Computed values

Crystal, Symmetry, Case, Method, Remark, Result, measured
orthorhombic BaTiO3, -, -, DFT-PBE, -, lattice constant a 3.977 angstrom; lattice constant b 5.798 angstrom; c-axis lattice parameter 5.851 angstrom; density ρ 5.740 g/cm³; mean nearest-neighbor separation 2.066 angstrom; smallest first-neighbour distance of titanium 1.846 angstrom, "a = 3.986, b = 5.674, c = 5.69 Å (diffraction, on the paper's own axes); BaTiO3 (phase not stated): density 6.02 g/cm³ (with 0.45 wt% Fe2O3)"
TiTaTe4, No. 164, -1.5% axial strain in the [11-20] direction, PBE+D3(BJ), -, lattice constant a 3.658 angstrom; c-axis lattice parameter 13.02 angstrom; density ρ 8.213 g/cm³; mean nearest-neighbor separation 2.758 angstrom; smallest first-neighbour distance of tellurium 2.733 angstrom; first-shell Te bond distance (max.) 2.790 angstrom, -
CuAu-ordered GaAlN2, -, -, DFT-PBEsol, -, volume 11 Å^3/atom, -
MgGeNP, No. 156, +1% axial strain in the [11-20] direction, DFT-PBEsol, -, volume 17 Å^3/atom, -
BaSrZr2O6, No. 65, -, DFT-r2SCAN, -, computed VBM–CBM gap 3.7 eV, -
Pd2TeSe3, Pc, -3% biaxial strain in the (001) plane, rev-vdW-DF2, -, density of states N(E) averaged over approximately EF ± 0.4 eV 0.507 states/eV per atom; E_strain 7.198 meV per atom, -
InGa5As6, P3m1, -2% uniaxial strain along [0001], DFT-r2SCAN, without LO-TO splitting, highest optical phonon frequency at Γ 286 cm^-1, -
PbGeSiN4, No. 24, -, DFT-PBEsol, -, density ρ 6.995 g/cm³; mean nearest-neighbor separation 1.819 angstrom; lattice constant a 6.902 angstrom; lattice constant b 7.073 angstrom; c-axis lattice parameter 7.078 angstrom; average of the 4 shortest interatomic distances from the Pb site 2.137 angstrom, -
Cd5Zn3S7Se, No. 160, -, Stillinger-Weber (force field), -, lowest optical phonon frequency at Γ (imaginary shown as negative) 32.03 cm^-1, -
Co3Ag2Cu, P3m1, -1.6% biaxial strain in the (0001) plane, MACE-MPA-0 (machine-learned potential), -, E_strain 7.191 meV per atom; average in-plane stress (tensile positive) -5.485 GPa, -
VMoN2, No. 187, -, TPSS, -, density of states N(E) averaged over approximately EF ± 0.2 eV 0.489 states/eV per atom; mean carrier speed at the Fermi energy 4.162 10⁵ m/s, -
Ge3Sn3N8, No. 174, -, DFT-PBEsol, doubtful, directionally averaged hole effective mass (harmonic mean) 2.281 m_0, -
fcc Cu, -, -, DFT-PBEsol, -, volume 11 Å^3/atom, volume 11.60 Å³/atom (diffraction)
B2 MnNi, -, -, DFT-PBEsol, -, density ρ 7.981 g/cm³; mean nearest-neighbor separation 2.486 angstrom; lattice constant a 2.870 angstrom; average of the 8 shortest interatomic distances from the Ni site 2.486 angstrom, a = 2.98 Å (diffraction)
C54 TiSi2, No. 70, -0.5% axial strain in the [001] direction, DFT-PBE, -, volume 14 Å^3/atom, unstrained TiSi2 (Fddd): volume 14.14 Å³/atom (diffraction)
PbTiO3, No. 38, "ε_biax = +2% in the (001) plane, all other strains zero", GW (G0W0 from PBE), -, "computed direct gap Eg,dir 4.303 eV", -
PdNi2, No. 71, +1.5% axial strain in the [001] direction, DFT-PBE, -, density of states N(E) averaged over approximately EF ± 0.2 eV 1.704 states/eV per atom; mean carrier speed at the Fermi energy 2.294 10⁵ m/s; spin polarization near the Fermi level -82.53 %; max. atomic spin moment ms 0.808 Bohr magnetons; E_strain 1.099 meV per atom, -
cubic SrTiO3, No. 221, -, revPBE, -, volume 12 Å^3/atom, volume 11.91 Å³/atom (diffraction)
Sr5Si3, No. 140, +1.5% biaxial strain parallel to (001), DFT-r2SCAN, -, computed VBM–CBM gap 0.0 eV, -
GaAlP2, No. 156, -, DFT-PBE, -, electron band mass 0.32 m_0, -
Cd5ZnO6, No. 187, -, CHGNet 0.3.0 (machine-learned potential), -, volume 15 Å^3/atom, -
Pb2AlNbO6, No. 123, +1.5% biaxial strain parallel to (001), HSE06@PBE, -, "computed direct gap Eg,dir 2.209 eV", -
ZrBeSi, No. 194, -2% biaxial strain parallel to (11-20), PET-MAD-S 1.6 (machine-learned potential), -, volume 14 Å^3/atom, -
CdSnO3, No. 155, -3% biaxial strain parallel to (0001), DFT-r2SCAN, -, E_strain 22.94 meV per atom; average in-plane stress (tensile positive) -9.604 GPa, -